* Lu2Si2O7 [C2/m], +1% biaxial strain in the (001) plane: DFT-PBE mean electron mass 0.46 electron masses
* Hf6C5 [No. 12], biaxially strained by +2.4% in the (001) plane: PET-MAD-S 1.6 (machine-learned potential) volume 14.1 Å³ per atom
* ordered In0.5Ga0.25Al0.25As [No. 115]: B3PW91 theoretical smallest direct gap 1.366 eV
* alpha-BeCl2 [No. 72]: PBE+D3 mean electron mass 0.67 electron masses
* ordered Sn0.3Ge0.4Si0.3 [No. 8]: GFN1-xTB (tight binding) shear modulus (Hill average) 24.08 GPa, Young's modulus (Hill average) 64.22 GPa, Poisson's ratio (Hill average) 0.333, Vickers hardness (empirical estimate) 3.636 GPa, longitudinal speed of sound in a polycrystal 4.510 km/s, transverse speed of sound in a polycrystal 2.255 km/s
* CSi9 [I-4], +4.5% shear strain between [100] and [001]: DFT-r2SCAN energy relative to the unstrained cell 11.14 meV/atom, shear stress 4.496 GPa
* NbVO5 [Cm]: HSE06+D3(BJ)-ATM theoretical band gap 3.25 eV
* ZnFe2Se4 [No. 227]: DFT-PBE density 6.102 g/cm³, mean distance to the nearest neighbour 2.429 Å, lattice constant a 10.24 Å, mean distance from the Fe site to its 6 nearest neighbours 2.423 Å
* ordered InSb0.25P0.75 [No. 215]: DFT-PBEsol (remark: without LO-TO splitting) top optical phonon 297 cm⁻¹
* ordered ZnSe0.5Te0.5 [No. 160]: Stillinger-Weber (force field) elastic constant C44 28.31 GPa, Poisson's ratio (Hill average) 0.316, longitudinal speed of sound in a polycrystal 4.724 km/s, transverse speed of sound in a polycrystal 2.448 km/s, elastic Debye temperature 276.7 K
* monoclinic ZrO2, biaxially strained by +1.6% in the (100) plane: DFT-PBE theoretical smallest direct gap 3.697 eV [observed: unstrained ZrO2 (monoclinic, P21/c): smallest direct gap = 5.3 eV (electron energy loss spectroscopy)]
* TaV4Mo [No. 216]: PET-OMAD-S (machine-learned potential) lowest optical phonon at the zone centre (negative if imaginary) 160.2 cm⁻¹